Simulation summary

DFT-PBE gives Mn2OTe (R-3m) (remark: doubtful: the average over energy may be far from the value at the Fermi level itself, and can even change the other way) a DOS within ~0.2 eV of E_F of 0.267 states/eV per atom.

DFT-PBEsol predicts that SnSiO4 (P2) (-2% biaxial strain in the (001) plane) has a unit cell dimension a of 5.637 Å, a lattice parameter b of 4.885 Å, a lattice parameter c of 9.433 Å, a D_calc of 4.044 g/cm³, a mean NN distance of 1.715 Å and a shortest bond length from O to its first coordination sphere of 1.607 Å.

SevenNet-l3i5 (machine-learned potential) gives Sc3P2 (P4/m) (-1% biaxial strain in the (001) plane) a cell volume per atom of 18.9 Å³/atom.

DFT-PBEsol gives AlZr2HfN4 (Pmm2) a DOS within ~0.2 eV of E_F of 0.250 states/eV per atom.

DFT-PBE gives NiAs-type titanium monotelluride a cell volume per atom of 21.2 Å³/atom. In experiments on it, the volume is 20.34 Å³/atom (diffraction).

DFT-PBEsol gives lead hexafluorosilicate (R-3) (ε_biax = +1% in the (10-10) plane, all other strains zero) an energy relative to the unstrained structure of 0.666 meV per atom and an average in-plane stress (σ_xx + σ_yy)/2 (tensile > 0) of 0.658 GPa.

PBE+D3 predicts that magnesium oxide has a Poisson's ratio from the Hill-averaged bulk and shear moduli of 0.183, a longitudinal wave velocity of the polycrystalline aggregate of 9.624 km s⁻¹, a transverse elastic wave velocity in the polycrystal of 5.995 km s⁻¹ and a θ_D from the mean sound velocity of 933.2 K. As measured, it has a Poisson's ratio of 0.175 (cubic, polycrystal, 293 K), a longitudinal speed of sound of 9.67 km/s (rock salt, 300 K, Hill average of single-crystal constants, ultrasonic pulse), a transverse speed of sound of 6.049 km/s (rock salt, 300 K, Hill average of single-crystal elastic constants, ultrasonic pulse) and a Debye temperature of 950 K (cubic, single crystal).

DFT-PBEsol predicts that Fe2BaSe3 (Cmcm) has a DOS within ~0.4 eV of E_F of 0.809 states/eV per atom.

DFT-PBE gives Al2Na2SiSb (P4mm) (at the lattice parameters of Na2Al2SiGe) a mean NN distance of 2.741 Å and a Sb-site bond length averaged over the 4 nearest neighbours of 2.804 Å.

PET-MAD-S 1.6 (machine-learned potential) predicts that TiHfSrBaO6 (F-43m) (-0.8% biaxial strain parallel to (001)) has a cell volume per atom of 13.1 Å³/atom.

LAK predicts that Sr2Mn2O5 (P4/mmm) (no spin) has a DOS within ~0.2 eV of E_F of 0.883 states/eV per atom.

DFT-PBEsol gives bismuth ferrite (R3c) (ε_biax = +1% in the (0001) plane, all other strains zero) (remark: not the ground state) a calculated E_g of 0.00 eV.

PBE0 gives 2H-CuInO2 (P63/mmc) (-3.6% biaxial strain in the (0001) plane, other dimensions held) a calculated minimum direct energy gap of 3.717 eV.

DFT-PBE predicts that Si3C2 (Imm2) (at 15 GPa) has a cell volume per atom of 11.0 Å³/atom.

revPBE gives SnHfSi2O8 (I-4m2) (remark: doubtful: it includes the strain energy of another functional's geometry) a heat of formation of -2.41 eV per atom.

DFT-PBEsol predicts that Sn8Cu5Au3 (Pm) (+3% uniaxial strain parallel to [001]) has a maximum first-shell bond length around gold of 2.905 Å and an average lateral strain of -0.782 %.